LaAuAl [C2/m, #12] | HSEsol | computed band gap: 0.00 eV
C34H42N6NiS4 [P-1], at 1 GPa | rVV10 (remark: doubtful: the cell isn't fully relaxed) | computed band gap: 0.44 eV
cubic Ba2BiTaO6 | TPSS | computed band gap: 2.65 eV; vs measured: Ba2BiTaO6 (R-3): band gap = 3.2 eV (film, 40 nm, optical absorption)
NiAs-type ScTe, uniaxial strain ∥ [11-20]: -2.4% | HSE06 | computed band gap: 0.00 eV
TiTaGe [I4/mmm, #139] | PBEsol | computed band gap: 0.00 eV
NbF5 [P4/n, #85], under an applied pressure of 3 GPa | DD-r2SCANH | computed band gap: 9.70 eV
Ti2PdNiSi4 [Pm, #6] | HSE06 | computed band gap: 0.00 eV
Cs5CoSO2 [P4/mmm, #123] | PBEsol+DMFT | computed band gap: 1.29 eV
C16H11IO [P1] | RS-DDH | computed band gap: 3.90 eV
ordered Cd0.6Mg0.4Se0.8Te0.2 [Imm2, #44] | HSE06 | computed band gap: 1.67 eV
Cl [Pbca, #61], under an applied pressure of 6 GPa | HSE12s | computed band gap: 3.61 eV
CaCo3V4O12 [Im-3, #204] | BEEF-vdW | computed band gap: 0.00 eV
alpha-B [R-3m], +2.4% biaxial strain in the (11-20) plane, other dimensions held | HSE06 | computed band gap: 1.99 eV; vs measured: unstrained B (phase not stated): band gap = 1.55 eV (298 K)
CAl4Cl6O [R3m, #160], under an applied pressure of 1 GPa | DD-RSH-CAM | computed band gap: 4.46 eV
MgZn3SeSTe2 [Cm] | GW (G₀W₀@r2SCAN) | computed band gap: 2.61 eV
ZrAu2 [Cmmm, #65] | PBEsol | computed band gap: 0.00 eV
Zr2PdCu [P4/mmm, #123] | HSE06 | computed band gap: 0.00 eV
Ba2WTiO6 [Fm-3m, #225], in the unit cell of Sr2WTiO6 | PBEsol+DMFT | computed band gap: 0.00 eV
Nb2TaAl [P4/mmm, #123] | HSE06 | computed band gap: 0.00 eV
SbAlCl6 [C2/m, #12], (010) in-plane biaxial strain of -1% | GW (G₀W₀@r2SCAN) | computed band gap: 6.06 eV
Mg2B3 [C2/m], on the lattice of Mg2C3 | PBEsol (remark: doubtful: a control may not isolate what it is meant to, or may not be quite as described) | computed band gap: 0.00 eV
CoSnF6 [R-3, #148] | evGW0@r2SCAN | computed band gap: 5.16 eV
Co2PtPd [P4/mmm, #123], uniaxial strain ∥ [001]: -1% | HSE06 | computed band gap: 0.00 eV
C10H10Br6IN2P [C2/m] | r2SCAN+D3(BJ) | computed band gap: 0.80 eV
ordered Sn0.5Ge0.5Se [Pm, #6], +1.5% strain along [010], no Poisson relaxation | HSE06@PBE | computed band gap: 1.20 eV
CaLa2CoBi [Imma, #74], (001) in-plane biaxial strain of +1% | vdW-DF-C09 | computed band gap: 0.00 eV
Co8Ru [I4/mmm, #139] | HSE12s (remark: doubtful: the cell isn't fully relaxed) | computed band gap: 0.00 eV
Na3AlF6 [I4/mmm, #139], under an applied pressure of 5 GPa | AM05 | computed band gap: 5.64 eV
BaGe6 [Cmcm, #63] | HSE06 | computed band gap: 0.00 eV
B20 PtAl [P213] | HSEsol | computed band gap: 0.00 eV; vs measured: band gap = 0 eV (cubic chiral B20 (FeSi type), metallic, no gap)
NaNbWO6 [P-42_1m, #113] | HSE06 | computed band gap: 3.90 eV
Ru4IrCoSi2 [P-4m2] | HSE06 | computed band gap: 0.00 eV